DFT results

CaCoNiGe2 (#119) | PET-OMat-S (machine-learned potential) | GH: 38.04 GPa | VRH-averaged elastic modulus E: 99.49 GPa | C11: 137.9 GPa | C12: 35.80 GPa | C13: 76.15 GPa | C33: 134.6 GPa
(010) Sr2ZnGeN surface (#11), slab thickness = 7.5 Å | r2SCAN | E_vac − EF: 2.83 eV
double perovskite Ca2FeOsO6 (P21/c), neutral Ca-on-Fe antisite, 40-atom cell, from the pure elements | r2SCAN | formation enthalpy: -2.28 eV
TaNiCu (P-6m2), (11-20) surface, 10.3 Å film | WC | E_vac − EF: 4.63 eV
HgTe (F-43m), Mn substituting for Hg, 1 in 16 | r2SCAN | length of lattice vector a: 6.556 Å | mean dopant–neighbour distance over the 4 closest atoms: 2.741 Å | volume change per atom: -0.761 %
Y4ZnC2Bi (P-6m2) | r2SCAN | length of lattice vector a: 3.674 Å | unit-cell parameter c: 15.01 Å
Ru2Co3Ni2 (#8) | PBEsol | density of states N(E) averaged over approximately EF ± 0.4 eV: 1.438 states/eV per atom | spin polarization around the Fermi energy: -13.16 % | largest single-site spin moment (m_max): 1.257 Bohr magnetons
HfPt6Cu (#123), neutral H interstitial (H_i), 32-atom host supercell | PBEsol | density of states N(E) averaged over approximately EF ± 0.4 eV: 0.712 states/eV per atom
(100) InGa3Al2P6 surface (#5), slab thickness = 17.6 Å | PBEsol+D3(BJ) | valence band maximum below the vacuum level: 5.37 eV
(100) In2Ga3P5 surface (#119), slab thickness = 4.0 Å | PBEsol | γ_surf: 0.64 J/m²
Zn8SSe7 (#156), neutral vacancy on the Zn sublattice (V_Zn) (site 3 of 8), 48-atom cell, μi = μi(pure element) | SOGGA11 (remark: doubtful: it includes the strain energy of another functional's geometry) | formation enthalpy: 3.38 eV
(10-10) Rb2CdSnCl6 surface (#148), slab thickness = 4.4 Å | r²SCAN+rVV10 | electron affinity: 2.18 eV
Ba2TiMnSe6 (P-3m1), (10-10) surface, 18.0 Å film | HSE06 (remark: not the ground state) | calculated bandgap: 0.00 eV
(101) Nb4NiP surface (#124), slab thickness = 5.8 Å | r2SCAN | density of states N(E) averaged over approximately EF ± 0.2 eV: 1.089 states/eV per atom
Cs2K2OsO4 (C2/m), (010) surface, 12.8 Å film | HISS | electron affinity: 1.79 eV
Mo2V2S7Se (#156), neutral vacancy on the S sublattice (v_S) (site 6 of 7), 36-atom host supercell | PBEsol+DMFT | maximum PM-phase persistent d-shell moment: 0.489 Bohr magnetons | maximum short-time (τ = 0) d-shell moment: 1.833 Bohr magnetons
BaAu4As2 (#12) | MACE-MPA-0 (machine-learned potential) | formation energy: -0.33 eV atom⁻¹
MgZn3O4 (I4/mmm), neutral Mg vacancy, 40-atom cell | PBEsol | calculated largest energy gap near the Fermi level: 1.480 eV | calculated energy separation between the highest filled and lowest empty states: 0.000 eV [measured: Mg0.25Zn0.75O (alloy, wurtzite, P63mc): band gap = 3.8 eV (film, 300 K, optical absorption)]
Zr6PdSe2 (#189) | HSE06 | calculated bandgap: 0.00 eV
RbLi2F3 (Immm) | HSE06 | calculated bandgap: 9.29 eV
HfZrSSe3 (#8), freestanding sheet, 1L | r²SCAN+D3(BJ) | calculated bandgap: 0.87 eV
Mg3RhZn8 (Cm) | PBEsol | density of states N(E) averaged over approximately EF ± 0.4 eV: 0.237 states/eV per atom
InGaSe3 (#12) | PBEsol+D3(BJ) | me*: 0.11 m₀
La5P4Sb (#12) | PET-OMAD-S (machine-learned potential) | B0: 65 GPa
Mg2NF (I41/amd), (001) surface, 5.0 Å film | HSE06 | γ_surf: 0.91 J/m²
(100) HfCrN surface (#129), slab thickness = 6.2 Å | PBEsol+DMFT | maximum PM-phase persistent d-shell moment: 0.723 Bohr magnetons | maximum short-time (τ = 0) d-shell moment: 2.235 Bohr magnetons | mass enhancement m*/m: 1.368
Pd9Ni2Te (#123), neutral Pd antisite on the Ni site (Pd_Ni), 24-atom host supercell | PBEsol (remark: doubtful) | total spin magnetic moment of the cell: 4.366 Bohr magnetons
HfCoGe2 (#129) | HSE06 | density of states N(E) averaged over approximately EF ± 0.2 eV: 0.290 states/eV per atom
Ti6WO12 (#148) | HSE06 | magnetic moment per atom: 0.32 Bohr magnetons per atom
La4IrZn3 (#69) | PET-OMat-S (machine-learned potential) | average volume per atom: 25.8 Å^3/atom
La6GeTe3S2 (#12), Se dopant on a Te site (Se_Te) (site 2 of 2), on 1 of 9 sublattice sites | r²SCAN+SOC | density of states N(E) averaged over approximately EF ± 0.4 eV: 0.457 states/eV per atom
(110) NbMo2 surface (#139), slab thickness = 6.7 Å | BLYP | density of states N(E) averaged over approximately EF ± 0.2 eV: 1.058 states/eV per atom